Compound & Symmetry & Case & Method & Remark & Result & measured \\
\hline
zirconium aluminum nitride (Zr$_{4}$AlN$_{2}$) & Cmcm & - & DFT-r2SCAN & - & r2SCAN resistivity of a square wire of width 8 nm at 300 K 37.4 μΩ cm & - \\
HfSb & P63/mmc & - & DFT-r2SCAN & - & incompressibility 105 GPa & - \\
tetradymite-type Sb$_{2}$Te$_{2}$Se & - & - & r²SCAN+rVV10 & - & incompressibility 31 GPa & bulk modulus 44 GPa (powder, high-pressure X-ray diffraction) \\
Ho2MgGe2 & P4/mbm & - & DFT-r2SCAN & - & room-temperature resistivity 34.4 μΩ cm & - \\
ordered Mg$_{0.5}$Hg$_{0.5}$Te & I-42d & (100) slab & r²SCAN+rVV10 & - & γ$_{surf}$ 0.37 J m⁻² & - \\
AlSiCN & P3m1 & - & DFT-r2SCAN & - & mass density 3.25 g/cm³; decomposition energy (negative if stable) 35 meV atom⁻¹ & - \\
Pb$_{7}$SCl$_{12}$ & R-3 & - & DFT-HSE06 & - & theoretical direct band gap 3.42 eV; theoretical E$_{g}$ (with SOC) 2.92 eV & - \\
strontium gallium phosphide (Sr$_{3}$Ga$_{2}$P$_{4}$) & Pnnm & - & r²SCAN+rVV10 & - & formation enthalpy -1.03 eV per atom & - \\
yttrium selenide (Y$_{2}$Se) & Cmcm & - & DFT-r2SCAN & - & mass density 5.09 g/cm³; decomposition energy (negative if stable) 17 meV atom⁻¹; crystal binding energy relative to isolated atoms 4.92 eV per atom; density of states at the Fermi level 0.68 per eV per atom & - \\
Sb$_{4}$S$_{3}$ & Pnma & - & HSE06+D3 & - & volume per atom 27.5 Å³/atom & - \\
As$_{2}$TeS$_{2}$ & R-3m & - & r²SCAN+rVV10 & - & volume per atom 22.9 Å³/atom & - \\
lithium tin sulfide (Li$_{2}$SnS$_{3}$) & Cc & - & AMSET without the carriers' screening of phonons (r²SCAN's bands fitted to HSE06's, with spin-orbit coupling) & - & μ$_{h}$ (AMSET, 600 K) 3 cm²/Vs; peak thermoelectric power factor (PF) for holes calculated with AMSET at 600 K 2.1 μW/(cm K²); S (AMSET, p = 10¹⁹ cm⁻³, T = 600 K) 427 uV/K; peak p-type ZT at 600 K with an assumed lattice thermal conductivity 0.12; AMSET-calculated p-type mobility at 600 K along the axis with the second-highest mobility 1 cm²/Vs; intrinsic hole–polar-phonon scattering rate at 600 K 391.1 per ps & - \\
YZr2Sn & Fm-3m & - & r²SCAN+rVV10 & the magnetic order is undecided & net spin moment 0.22 μ_B/atom & - \\
ordered BeGeAs$_{0.5}$P$_{1.5}$ & C2 & - & DD-r²SCANH with spin-orbit coupling & - & theoretical VBM–CBM gap 1.46 eV & - \\
anti-K2NiF4-type Ca$_{4}$Bi$_{2}$O & - & - & DFT-HSE06 & - & formation enthalpy -1.62 eV per atom & - \\
CuGaBr4 & P-42c & - & DFT-HSE06 & - & theoretical VBM–CBM gap 3.31 eV & - \\
praseodymium silicide (PrSi) & Pnma & - & DFT (LDA) & - & spin-fluctuation contribution μ$_{s}$ to the electron-electron repulsion 0.22 & - \\
Pd$_{6}$Cu$_{7}$ intermetallic & P6$_{3}$/mmc & - & r²SCAN, with independent particles & - & k (film, λ = 365 nm) 3.03; n$_{film}$(365 nm) 2.01 & - \\
calcium silver indium selenide (CaAgInSe$_{3}$) & Cm & - & r²SCAN+rVV10 & - & net spin moment 0.00 μ_B/atom & - \\
PbMg(CO$_{3}$)$_{2}$ & R-3 & (10-14) slab & r²SCAN+rVV10 & - & γ$_{surf}$ 0.54 J m⁻² & - \\
Ru$_{2}$FeSn intermetallic & Fm-3m & - & DFT-r2SCAN & - & mass density 10.58 g/cm³; decomposition energy (negative if stable) -41 meV atom⁻¹; crystal binding energy relative to isolated atoms 5.23 eV per atom; density of states at the Fermi level 0.47 per eV per atom & - \\
LiZn2F5 & C2/c & - & DFT-r2SCAN & - & net spin moment 0.00 μ_B/atom & - \\
magnesium mercury telluride (Mg$_{2}$HgTe$_{3}$) & Cc & - & DFT-HSE06 & - & theoretical VBM–CBM gap 2.07 eV & - \\
Mg3CdS4 & R-3m & (01-18) surface & DFT-r2SCAN & - & E$_{vac}$ − E$_{VBM}$ 5.59 eV & - \\
Cs2RuO4 & Pnma & - & Boltzmann equation in r²SCAN & - & mean relative phonon linewidth at 300 K (r2SCAN) 46.9 % & - \\
barium zinc oxide (BaZnO$_{2}$) & P3$_{1}$21 & temperature: 300, carriers: electrons, doping: 19 & phonons at Γ and the response to a field (r²SCAN+rVV10) & - & total (electronic + ionic) dielectric constant passed to AMSET 13.1; polar phonon effective energy ħω_eff 49 meV & - \\
In$_{4}$GeSb$_{2}$Te & I-42m & gap: own, wavelength: 193, period: 100, width: 30, height: 150 & r²SCAN+rVV10, with independent particles & - & n$_{film}$(193 nm) 0.85; k (film, λ = 193 nm) 2.09 & - \\
Tm$_{3}$Pt intermetallic & Pnma & - & DFT-r2SCAN & - & mass density 11.23 g/cm³; decomposition energy (negative if stable) 8 meV atom⁻¹; density of states at the Fermi level 0.94 per eV per atom & - \\
NaYMgMoO$_{6}$ & P2$_{1}$ & - & DFT-r2SCAN & - & net spin moment 0.00 μ_B/atom & - \\
manganese nickel arsenide (MnNi$_{2}$As) & Fm-3m & (111) slab & DFT-r2SCAN & - & γ$_{surf}$ 0.57 J m⁻² & - \\
scheelite-type NaSmMo$_{2}$O$_{8}$ & I-4 & temperature: 300, mass of: Na, mass: 6.9 & Boltzmann equation in r²SCAN, with Na's mass set to 6.9 & - & r2SCAN Boltzmann-transport lattice thermal conductivity κ$_{lat}$ at 300 K, averaged over x, y and z, with the mass of one element artificially changed 2.98 W m-1 K-1; maximum directional κ$_{L}$ at 300 K from the r2SCAN phonon Boltzmann transport equation with one element's mass modified 3.17 W m-1 K-1; lowest directional κ$_{L}$ at 300 K (r2SCAN, phonon BTE, mass of one element altered) 2.59 W m-1 K-1; κ$_{lat}$ anisotropy ratio (max/min) at 300 K from the r2SCAN phonon BTE with mass substitution on a single element 1.22; direction-averaged κ$_{L}$ at 300 K without isotope scattering (r2SCAN phonon BTE, modified atomic mass for one element) 3.00 W m-1 K-1; average phonon linewidth-to-frequency ratio at 300 K from the r2SCAN Boltzmann transport equation with the mass of one element modified 2.59 % & - \\
SiTeS & P2$_{1}$/c & temperature: 300, mass of: Si, mass: 72.6 & Boltzmann equation in r²SCAN+D4, with Si's mass set to 72.6 & - & r2SCAN Boltzmann-transport lattice thermal conductivity κ$_{lat}$ at 300 K, averaged over x, y and z, with the mass of one element artificially changed 1.68 W m-1 K-1; maximum directional κ$_{L}$ at 300 K from the r2SCAN phonon Boltzmann transport equation with one element's mass modified 2.91 W m-1 K-1; lowest directional κ$_{L}$ at 300 K (r2SCAN, phonon BTE, mass of one element altered) 0.62 W m-1 K-1; κ$_{lat}$ anisotropy ratio (max/min) at 300 K from the r2SCAN phonon BTE with mass substitution on a single element 4.70; direction-averaged κ$_{L}$ at 300 K without isotope scattering (r2SCAN phonon BTE, modified atomic mass for one element) 1.71 W m-1 K-1; average phonon linewidth-to-frequency ratio at 300 K from the r2SCAN Boltzmann transport equation with the mass of one element modified 1.37 % & - \\